Computed values

| formula | space group | functional | atomic volume [Å3/atom] | experiment |
|---|---|---|---|---|
| Rb₂CeCl₆ | P-3m1 | r2SCAN+rVV10 | 29.7 | - |
| MgZn₂Fe₃O₈ | R-3m | r2SCAN+U | 10.6 | - |
| CePt₄In | F-43m | r2SCAN meta-GGA | 18.4 | - |
| Fe₄CuZn₄ | I4/mmm | r2SCAN meta-GGA | 12.5 | - |
| La₂Ni₄InP₃ | P-4m2 | r2SCAN meta-GGA | 16.4 | - |
| SmOI | P4/nmm | r2SCAN+rVV10 | 24.6 | - |
| Ba₃Sr₆In | P2₁/m | r2SCAN meta-GGA | 55.1 | - |
| ReSbOF9 | P21/c | r2SCAN+rVV10 | 13.2 | volume = 14.71 Å³/atom (diffraction) |
| Ba₂ZnGa₅ | Cmcm | r2SCAN meta-GGA | 25.4 | - |
| MgCrBO₄ | Pnma | r2SCAN+U | 9.1 | - |
| K₃NaVCl₆ | R-3c | r2SCAN+U+rVV10 | 25.4 | - |
| ordered Hf₀.₅Zr₁.₅Se₃ | C2/m | r2SCAN meta-GGA | 23.1 | - |
| ScMg₄Rh₅ | P4/mmm | r2SCAN meta-GGA | 15.1 | - |
| La₂AgZn₆ | Fm-3m | r2SCAN meta-GGA | 20.5 | - |
| BaAu₂GeSe₂S₂ | C2 | r2SCAN+rVV10 | 26.1 | - |
| Ag₃MnCl₆ | P2₁/c | r2SCAN+U | 22.0 | - |
| U₂Pu₃O₁₀ | C2/m | r2SCAN+U | 13.4 | - |
| TlMgPuCl₆ | P-31c | r2SCAN+U | 31.3 | - |
| Ag₃ZrS₄ | P-43m | r2SCAN+rVV10 | 27.5 | - |
| Zn₂P₂S₆ | C2/m | r2SCAN+rVV10 | 19.8 | - |
| TlBeGaBr4 | P21/m | r2SCAN+rVV10 | 28.4 | - |
| Gd₂HfS₅ | Pnma | r2SCAN meta-GGA | 20.6 | - |
| KHgF₄ | I4/mcm | r2SCAN meta-GGA | 16.8 | - |
| Na₂AgSbCl₆ | R3 | r2SCAN+rVV10 | 25.2 | - |
| Y5Ni2Se2 | Cmce | r2SCAN meta-GGA | 23.0 | - |
| Sr₂Au₂Al | C2/m | r2SCAN meta-GGA | 26.7 | - |
| Mn₅Rh₆Sn | Immm | r2SCAN meta-GGA | 14.5 | - |
| CaFeNiAs₂ | I-4m2 | r2SCAN meta-GGA | 17.4 | - |
| TiPt₄Zn₃ | Pmma | r2SCAN meta-GGA | 14.5 | - |
| Pt2AuAl | P4/mmm | r2SCAN meta-GGA | 15.3 | - |
| Ba₂PtPuO₆ | C2/m | r2SCAN meta-GGA | 16.3 | - |
| Ho₂CoIn₈ | P4/mmm | r2SCAN meta-GGA | 22.6 | - |